Simulation summary

When rhombohedral Sb (R-3m) (at 1.5 GPa) is calculated with PBEsol (remark: doubtful), the electronic density of states near the Fermi level (within about 0.2 eV) is 0.111 states/eV per atom.
When Hf2ZrTiO8 (P-42m, No. 111) is calculated with PBEsol, the length of lattice vector a is 5.024 Å, the unit cell dimension c is 5.037 Å, the ρ is 8.151 g/cm^3 and the nearest-neighbor distance averaged over all atoms is 1.989 Å.
When TiSi2O6 (C2, No. 5) is calculated with MACE-MPA-0 (machine-learned potential), the cell volume per atom is 15.2 Å^3/atom.
We ran MACE-MPA-0 (machine-learned potential) on GeZr2O6 (P-3m1) and found that its ΔE_f is -2.70 eV per atom.
We ran PBEsol on perovskite CdVO3 (Pnma, No. 62) and found that its ΔE_f is -1.90 eV per atom.
We ran r2SCAN on In5N2P3 (Cm, No. 8) ((11-20) plane strained biaxially by -1%) and found that its longest P–X distance (X = first-shell neighbor) is 2.536 Å and its lattice strain Δd/d_0 of the (11-20) planes is 0.836 %.
When Ba3MnSi3 (Cmce) is calculated with PBE, the largest on-site spin moment is 0.450 μ_B.
When Hf2PtS4Se2 (P-3m1) is calculated with LDA, the cell volume per atom is 20.4 Å^3/atom.
We ran PBE on Ga3Al3P5Sb (P3m1, No. 156) and found that its theoretical band gap is 0.00 eV.
When ordered Ga1.5Al0.5O3 (R3, No. 146) ((0001) plane strained biaxially by -1.5%) is calculated with LDA, the conduction-band effective mass is 0.27 m0.
When TiTaW2Co12 (Amm2, No. 38) ((001) plane strained biaxially by +1.5%) is calculated with PBEsol (remark: doubtful), the E(ε) − E(0) is 8.770 meV/atom.
When ordered Si0.125Ge0.875 (Pmm2, No. 25) is calculated with r2SCAN, the lowest Γ-point phonon frequency excluding acoustic modes (imaginary reported as negative) is 80.32 cm-1.
We ran PBE on HfW2TiO8 (Cmm2) (+1.5% biaxial strain in the (001) plane) and found that its cell volume per atom is 11.8 Å^3/atom.
We ran PBEsol on tetragonal PbTiO3 (P4mm) and found that its length of lattice vector a is 3.875 Å, its unit cell dimension c is 4.209 Å, its ρ is 7.965 g/cm^3 and its nearest-neighbor distance averaged over all atoms is 1.996 Å. When PbTiO3 (P4mm) is measured, a = 3.902, c = 4.156 Å (tetragonal perovskite, single crystal, 298 K, neutron diffraction) and the density is 7.9 g/cm³ (single crystal).
We ran SevenNet-l3i5 (machine-learned potential) on InGa2AlS6 (R3, No. 146) (remark: without LO-TO splitting) and found that its highest phonon wavenumber at q = 0 (without LO–TO splitting) is 343 cm-1.
When HfV2O7 (Pa-3, No. 205) ((111) plane strained biaxially by +1.6%) is calculated with PBEsol, the length of lattice vector a is 8.914 Å, the ρ is 3.682 g/cm^3, the nearest-neighbor distance averaged over all atoms is 1.737 Å, the minimum first-shell coordination distance d_min of V is 1.692 Å, the longest V–X distance (X = first-shell neighbor) is 1.762 Å and the lattice strain Δd/d_0 of the (111) planes is -1.664 %. Experiment gives unstrained HfV2O7 (Pa-3) a = 8.753 Å (diffraction).